DFT results

Crystal & Space group & System & Functional & Theoretical band gap E$_g$ [eV] & experiment \\
\hline
ordered PtGe$_{1.5}$Si$_{0.5}$ & Aem2 & on the lattice of Ni2Ge3Si & PBEsol & 0.00 & - \\
SrRu$_2$Ga$_5$ & Immm & +4.5% shear strain between [010] and [100] & PBEsol & 0.00 & - \\
CoRh$_3$As$_4$S$_4$ & R3 & - & LC-ωPBE & 6.24 & - \\
stannite Cu$_2$HgSnS$_4$ & - & - & HSE06 & 0.74 & band gap = 0.83 eV (powder, UV/Vis/NIR diffuse reflectance) \\